## monoclinic niobium platinum sulfide (NbPt2S6) [C2/m, #12]
HSE06 hybrid DFT results
calculated E_gap: 0.00 eV

## FeAs2 [Pnnm], at 8 GPa
DFT-LDA results
calculated E_gap: 0.22 eV
experiment: FeAs2 (Pnnm) at ambient pressure: band gap = 0.22 eV

## SnSi7 [Cm]
GGA-PBEsol results
calculated E_gap: 0.17 eV

## monoclinic Ga2S2Se [Cc, #9], (001)-plane biaxial strain: -1%
Hartree-Fock results
calculated E_gap: 9.19 eV